Q: What does r2SCAN meta-GGA give for NaZr2CO2 (P-3m1)?
A: The frequency of the lowest Γ-point optical mode is 149 cm⁻¹ and the highest Γ-point phonon frequency without LO–TO splitting is 643 cm⁻¹.

Q: What does r2SCAN meta-GGA give for monoclinic NbSeS (Cm) (wavelength: 550, thickness: 200)?
A: The CIE 1976 colour parameter b* is 23, the C* (CIE L*C*h) is 23, the solar absorption efficiency of a flat surface is 58 %, the daylight transmittance at a film thickness of 200 nm is 0.0 %, the energy width of the hyperbolic regime is 0.13 eV and the reflectance contrast between polarisations at 550 nm is 38 points.

Task: estimate the DFT (PBE) result for monoclinic YCCl (C2/m).
Answer: crystal density 3.41 g/cm3, formation energy ΔE_cp relative to the most competing phases 26 meV/atom, cohesive energy of the solid 5.78 eV per atom and D(E_F) 0.26 per eV per atom

Task: estimate the DFT (PBEsol) result for hexagonal AlGaRa (P6̄m2).
Answer: V/N 30.4 Å³/atom

Q: What does r2SCAN meta-GGA give for tetragonal ordered Mg₀.₅Cd₀.₅ (P4/mmm)?
A: The V/N is 21.0 Å³/atom.
As measured, Mg0.5Cd0.5 (Pmma) has a volume of 21.31 Å³/atom (diffraction).

Task: estimate the r2SCAN meta-GGA result for triclinic Hg₃Ge₃Si₅O₁₇ (P1).
Answer: V/N 16.9 Å³/atom

Task: estimate the phonons alone in r2SCAN, at 300 K result for hexagonal Mg₃Ca₂Li (P6₃/mmc).
Answer: r2SCAN electron mean free path at 300 K 12.5 nm

Task: estimate the r2SCAN+rVV10 result for NiBi6Br (C2/m).
Answer: enthalpy of formation -0.09 eV per atom